HSE06 predicts that AcClS (space group F-43m) has a calculated VBM–CBM gap of 4.75 eV.

sX-LDA gives CrMo2W (space group F-43m) (-2.25% (001) biaxial strain, out-of-plane dimension fixed) a calculated VBM–CBM gap of 0.00 eV.

LDA predicts that Al5N2P2Sb (space group R3m) (+2.25% strain along the [11-20] axis, no transverse cell relaxation) has a calculated VBM–CBM gap of 0.00 eV.

MS1 predicts that RhTaTi2 (space group P4/mmm) has a calculated VBM–CBM gap of 0.00 eV.

HSE06 predicts that Fr2BaSrF6 (space group Fm-3m) (+2% biaxial strain in the (111) plane, other dimensions held) has a calculated VBM–CBM gap of 7.31 eV.

PBEsol+DMFT gives RuPd (space group P-3m1) a calculated VBM–CBM gap of 0.00 eV.

As measured, Sc2O3 (bixbyite, Ia-3) has a band gap of 6.3 eV. HSE06 predicts that Sc2O3 (space group C2/m) has a calculated VBM–CBM gap of 5.59 eV.

HSE06 predicts that ordered In0.4Ga0.2Al0.4As (space group I-4m2) has a calculated VBM–CBM gap of 1.33 eV.

rMGGAC gives CsLi2P (space group R-3m) (at the lattice parameters of CsLi2As) a calculated VBM–CBM gap of 1.56 eV.

WC predicts that ordered Cs0.5Rb0.5CaAs (space group P4mm) has a calculated VBM–CBM gap of 1.21 eV.

mBEEF predicts that Mg2AuCu (space group P4/mmm) has a calculated VBM–CBM gap of 0.00 eV.

r²SCAN gives Co4LuY3 (space group Cm) (at 7.5 GPa) a calculated VBM–CBM gap of 0.00 eV.

N12-SX gives AsF6InV (space group P3) a calculated VBM–CBM gap of 2.81 eV.

Experiment gives AgGaS2 (I-42d) a band gap of 2.65 eV. PBEsol predicts that chalcopyrite silver thiogallate has a calculated VBM–CBM gap of 0.93 eV.

r²SCAN gives Cl8InK2Tl (space group I-4) a calculated VBM–CBM gap of 3.05 eV.

mTASK gives Ba2Zn3 (space group P-3m1) a calculated VBM–CBM gap of 0.00 eV.